Compound; Symmetry; Case; Theory; Remark; Result; observed
Ga3NSb2 (1 0 0); I-4m2; 3.9 Å film; RPBE; doubtful; density of states within about 0.2 eV of the Fermi energy 0.102 states/eV per atom; -
Al8KLa; C2/m; neutral aluminum vacancy defect (site 3 of 4), 30-atom cell; GGA-PBE; -; "mean outward relaxation of the nearest neighbours around the defect -0.174 Å; maximum host-atom displacement 0.331 Å"; -
CdCl2; -; neutral chlorine vacancy defect in a sheet, under +0.8% of biaxial strain in its plane, 36-atom cell; GGA-PBEsol; doubtful; conduction band minimum below the vacuum level 4.74 eV; -
Mg3CdZn2O6; P3m1; neutral Mg vacancy (site 2 of 3), 36-atom cell, from the pure elements; r²SCAN; -; ΔE_f 9.26 eV; -
SiSn (0001); R-3m; 20.6 Å film, hydrogen-capped; revTPSS; -; conduction band minimum below the vacuum level 4.03 eV; -
FeB-type HfSi (0 0 1); Pnma; 7.8 Å film; WC; -; density of states within about 0.2 eV of the Fermi energy 0.763 states/eV per atom; -
tetragonal perovskite BaO3Ti; -; -; GGA-PBEsol; -; highest zone-center phonon frequency of the computed cell 759.5 cm^-1; -
CrCuS2 (11-20); R3m; 5.2 Å film; r²SCAN; doubtful: it includes the strain energy of another functional's geometry; γ_surf 0.81 J/m^2; -
InGaPAs; R3m; (11-20) surface, 8.3 Å film; PBEsol+D3(BJ); -; conduction band minimum below the vacuum level 3.79 eV; -
AlO3Y; R-3c; -; GGA-PBE; -; "a 5.311 Å; c-axis length 12.77 Å; ρ_calc 5.236 g/cm3; mean nearest-neighbour (NN) spacing 1.978 Å; minimum atomic pair distance r_min 1.911 Å"; AlO3Y (perovskite, Pnma): density 5.37 g/cm³ (single crystal)
Si-II; -; -; GGA-PBEsol; -; average volume per atom 15.1 Å3/atom; Si (Fd-3m): volume 20.02 Å³/atom (298 K, diffraction)
BaBr12Cs8Pb; R-3; -; GGA-PBE; -; average volume per atom 46.7 Å3/atom; -
NbP; I4_1md; neutral hydrogen interstitial, 36-atom cell, P-rich; MS2; doubtful: it includes the strain energy of another functional's geometry; ΔE_f -0.27 eV; -
MgO3Si (1 0 0); C2/m; 10.4 Å film; PBE+D3(BJ); -; conduction band minimum below the vacuum level 3.46 eV; -
Al3NiPt (11-20); P3m1; 4.1 Å film; GGA-PBEsol; -; vacuum work function 4.76 eV; -
CoCu3 (0 0 1); C2/c; 7.0 Å film; GGA-PBEsol; -; "density of states within about 0.2 eV of the Fermi energy 0.885 states/eV per atom; electron spin polarization in an energy window around E_F -62.65 %; maximum local spin moment 1.661 Bohr magnetons"; -